DFT results

## B20 OsSi
PBEsol results
V/N: 13.4 Å³/atom
observed: volume 13.22 Å³/atom (diffraction)

## SiGe (space group Ama2), applied [001]–[010] shear of +3%
GFN1-xTB (tight binding) results
lowest zone-centre optic mode frequency (negative when imaginary): 58.83 cm⁻¹

## Ba2AlNbO6 (space group Fm-3m)
GW (G0W0@PBE) results
theoretical bandgap energy: 4.43 eV

## SnSiC2 (space group P3m1)
PBEsol results
remark: doubtful: it includes the strain energy of another functional's geometry
E_form: 0.41 eV atom⁻¹